Calculated properties

formula, symmetry, system, theory, remark, result, observed
KBiO2, R-3m, -, GGA-PBEsol, -, hole mass (harmonic mean over directions) 2.101 m_e, -
sinoite (disilicon dinitride oxide), -, under biaxial strain of -1.6% in the (001) plane, LDA, doubtful, hole mass (harmonic mean over directions) 3.161 m_e, -
Zn6SeSTe4, "C222, No. 21", -, GGA-PBE, -, hole mass (harmonic mean over directions) 0.195 m_e, -
K2TaNbO6, "P4/mmm, No. 123", external pressure of 2 GPa, rSCAN, doubtful, hole mass (harmonic mean over directions) 1.463 m_e, -
orthorhombic zinc silicon nitride, -, "uniaxial [100] strain of +1.5%, laterally clamped", GGA-PBEsol, -, "hole mass (harmonic mean over directions) 1.146 m_e; energy relative to the unstrained cell 2.573 meV/atom; uniaxial stress, positive in tension 5.509 GPa", -
thenardite (sodium sulfate), -, under biaxial strain of +4.5% in the (001) plane, WC, doubtful, hole mass (harmonic mean over directions) 7.369 m_e, -
lead metastannate, "Pm-3m, No. 221", same cell size and shape as PbTiO3, GGA-PBEsol, -, hole mass (harmonic mean over directions) 0.600 m_e, -
CaMg2Bi2, P-3m1, +1.5% uniaxial strain along [0001], r2SCAN+D3(BJ), -, "hole mass (harmonic mean over directions) 0.156 m_e; energy relative to the unstrained cell 1.158 meV/atom; uniaxial stress, positive in tension 0.932 GPa", "unstrained CaMg2Bi2 (P-3m1): hole mass = 0.46 m_e (single crystal, density-of-states mass from room-temperature Seebeck and Hall data)"